DFT results

BaSr3Ti4O12 in I4mm, No. 107 was studied in r2SCAN meta-GGA, where its n (E ⊥ c) equals 2.373 and its refractive index nc (E ∥ c) equals 2.301.
Within r2SCAN+SOC, electron carriers in Cu2MgSiS4 in I-42m, No. 121 is found to have a thermopower at 600 K for a doping level of 1e+18 cm⁻³ of -444 μV K⁻¹, a thermopower at 600 K for a doping level of 1e+19 cm⁻³ of -256 μV K⁻¹, a thermopower at 600 K for a doping level of 1e+20 cm⁻³ of -139 μV K⁻¹ and a thermopower at 600 K for a doping level of 1e+21 cm⁻³ of -113 μV K⁻¹.
Ti3B4 in Immm, No. 71 was studied in r2SCAN meta-GGA, where its average linear CTE at 100 K equals 1.2 ppm/°C, its average linear CTE at 200 K equals 3.9 ppm/°C, its average linear CTE at 300 K equals 5.6 ppm/°C, its average linear CTE at 400 K equals 6.5 ppm/°C, its average linear CTE at 500 K equals 7.1 ppm/°C and its average linear CTE at 700 K equals 7.7 ppm/°C.
Electron carriers in antimony(V) fluoride in C2/c, No. 15 was studied in HSE06+SOC, where its thermopower at 900 K for a doping level of 1e+18 cm⁻³ equals -614 μV K⁻¹, its thermopower at 900 K for a doping level of 1e+19 cm⁻³ equals -416 μV K⁻¹, its thermopower at 900 K for a doping level of 1e+20 cm⁻³ equals -225 μV K⁻¹ and its thermopower at 900 K for a doping level of 1e+21 cm⁻³ equals -79 μV K⁻¹.
Within HSE06+SOC, electron carriers in Ba2SrBN3 in P4/mmm, No. 123 is found to have a (S²σ/τ)_max at T = 300 K of 8.9 ×10¹⁰ W/(m K² s), a (S²σ/τ)_max at T = 600 K of 28 ×10¹⁰ W/(m K² s) and a (S²σ/τ)_max at T = 900 K of 55 ×10¹⁰ W/(m K² s).
Within r2SCAN+rVV10, CuSn2As3 in Cc, No. 9 (evaluated at temperature T = 300 K) is found to have a third-order anharmonic force in classically sampled thermal configurations as a percent of the harmonic force of 19, a percentage contribution of four-phonon processes to the scattering of heat-carrying phonons of 12 and a percentage of κ_lat carried by phonon coherences of 1.
CsCoF3 in C2/m was studied in HSE06 hybrid DFT, where its electronic dielectric constant equals 2.39, its refraction index equals 1.55, its birefringence equals 0.017, its normal-incidence reflectivity from ε∞ equals 0.046 and its αe equals 6.29 Å³ per formula unit.
Within r2SCAN meta-GGA, Sr2Mg17 in P63/mmc (at 300 K) (remark: metallic, and in good metals electrons carry most of the heat; the lattice part leaves out scattering by electrons, so may be too high) is found to have a lattice thermal conductivity along the a axis of 1.8 W/(m·K), a κ_lat (b axis) of 1.8 W/(m·K) and a κL,c of 2.0 W/(m·K).
magnesium tungsten oxide in P2/c, No. 13 was studied in r2SCAN meta-GGA, where its largest phonon frequency in the Brillouin zone equals 930 cm-1, its maximum longitudinal phonon frequency at the Gamma point equals 929 cm-1, its average phonon wavenumber equals 407 cm-1, its Debye temperature from the first moment of the phonon density of states equals 780 K, its largest gap in the vibrational density of states (VDOS) equals 0 cm-1 and its zero-point vibrational energy equals 75.6 meV atom⁻¹.
Within r2SCAN+U, LiCrAs2O7 in C2, No. 5 (remark: has imaginary modes) is found to have a largest phonon frequency in the Brillouin zone of 1008 cm-1 and a maximum longitudinal phonon frequency at the Gamma point of 1008 cm-1.
Within r2SCAN+rVV10, Se2F in P1, No. 1 is found to have a Se-projected mean phonon frequency of 152 cm-1 and a F-projected mean phonon frequency of 232 cm-1.
Within r2SCAN meta-GGA, barium tungsten oxide in P2_1/c, No. 14 is found to have a Ba-projected mean phonon frequency of 99 cm-1, a W-projected mean phonon frequency of 195 cm-1 and an O-projected mean phonon frequency of 450 cm-1.
Within r2SCAN meta-GGA, Mg4TiN4 in P-1 is found to have an electronic dielectric constant of 5.37, an ionic contribution to the dielectric constant of 6.89, a refraction index of 2.32, a birefringence of 0.075, a normal-incidence reflectivity from ε∞ of 0.158 and an αe of 15.1 Å³ per formula unit.
Free holes in BiAs3S6 in P2_1/m, No. 11 was studied in HSE06+SOC, where its thermopower at 600 K for a doping level of 1e+18 cm⁻³ equals 650 μV K⁻¹, its thermopower at 600 K for a doping level of 1e+19 cm⁻³ equals 452 μV K⁻¹, its thermopower at 600 K for a doping level of 1e+20 cm⁻³ equals 256 μV K⁻¹ and its thermopower at 600 K for a doping level of 1e+21 cm⁻³ equals 81 μV K⁻¹.
Al4SiO8 in C2/m, No. 12 was studied in r2SCAN meta-GGA (remark: without LO-TO splitting), where its highest phonon wavenumber at q = 0 (without LO–TO splitting) equals 951 cm-1.
Within r2SCAN and HSE06, AgBi2F8 in C2/m, No. 12 is found to have a highest polar LO phonon frequency of 449 cm-1.
Within r2SCAN meta-GGA, CaMg5S6 in C2/m is found to have a 1D RMS atomic displacement (Mg, 0 K) of 6.0 pm, a 1D RMS atomic displacement (Mg, 300 K) of 9.9 pm, a 1D RMS atomic displacement (S, 0 K) of 5.1 pm, a 1D RMS atomic displacement (S, 300 K) of 8.3 pm, a 1D RMS atomic displacement (Ca, 0 K) of 4.9 pm and a 1D RMS atomic displacement (Ca, 300 K) of 8.5 pm.
Within r2SCAN+SOC, electrons in HfO2 in P42/nmc is found to have a thermopower at 300 K for a doping level of 1e+18 cm⁻³ of -539 μV K⁻¹, a thermopower at 300 K for a doping level of 1e+19 cm⁻³ of -344 μV K⁻¹, a thermopower at 300 K for a doping level of 1e+20 cm⁻³ of -165 μV K⁻¹ and a thermopower at 300 K for a doping level of 1e+21 cm⁻³ of -51 μV K⁻¹.
Electrons in LaZnSbO in P4/nmm was studied in r2SCAN+SOC (remark: The undoped crystal's own electrons and holes change the coefficient by 10 μV/K or more up to 10¹⁹ per cm³ at 300 K, up to 10¹⁹ at 600 K and up to 10²⁰ at 900 K, and the second set's often at heavier doping and lower temperature too. Those values hang on the gap, and on giving electrons and holes the same relaxation time. r2SCAN can close a real gap. HSE06 gives these bands a gap of 0.36 eV), where its thermopower at 600 K for a doping level of 1e+18 cm⁻³ equals -51 μV K⁻¹, its thermopower at 600 K for a doping level of 1e+19 cm⁻³ equals -83 μV K⁻¹ and its thermopower at 600 K for a doping level of 1e+20 cm⁻³ equals -76 μV K⁻¹.
Within r2SCAN meta-GGA, KNaSi2O5 in P2_1/c, No. 14 (evaluated at temperature T = 300 K) is found to have a lattice thermal conductivity κL of 2.0 W/(m·K), an isotopically pure κph of 2.1 W/(m·K), a lattice thermal conductivity of a polycrystal with 100 nm grains of 1.8 W/(m·K), a lattice thermal diffusivity of 0.97 mm²/s, a ρc_v of 2.12 MJ/(m³ K) and an anharmonic phonon line width in % of frequency (heat-capacity-weighted average) of 3.0.
MgCdTeSe in Cc was studied in r2SCAN and r2SCAN+rVV10, where its electronic dielectric constant equals 5.65, its ionic contribution to the dielectric constant equals 2.82, its refraction index equals 2.38, its birefringence equals 0.008, its normal-incidence reflectivity from ε∞ equals 0.166 and its αe equals 17.6 Å³ per formula unit.
Within r2SCAN+rVV10, Ca2BrClF2 in P4mm, No. 99 (evaluated at temperature T = 600 K) is found to have a lattice thermal conductivity κL of 1.8 W/(m·K), an isotopically pure κph of 1.8 W/(m·K), a lattice thermal conductivity of a polycrystal with 100 nm grains of 1.6 W/(m·K), a lattice thermal diffusivity of 0.80 mm²/s, a ρc_v of 2.22 MJ/(m³ K) and an anharmonic phonon line width in % of frequency (heat-capacity-weighted average) of 5.9.
Within r2SCAN+rVV10, cuprous aluminum tetrabromide in P-42c, No. 112 is found to have a calculated minimum direct band gap of 2.84 eV. Experimentally, it has an optical gap of 4.39 eV (powder, diffuse reflectance onset).
barium holmium tantalate in I4/m, No. 87 was studied in r2SCAN meta-GGA (remark: without LO-TO splitting), where its highest phonon wavenumber at q = 0 (without LO–TO splitting) equals 822 cm-1.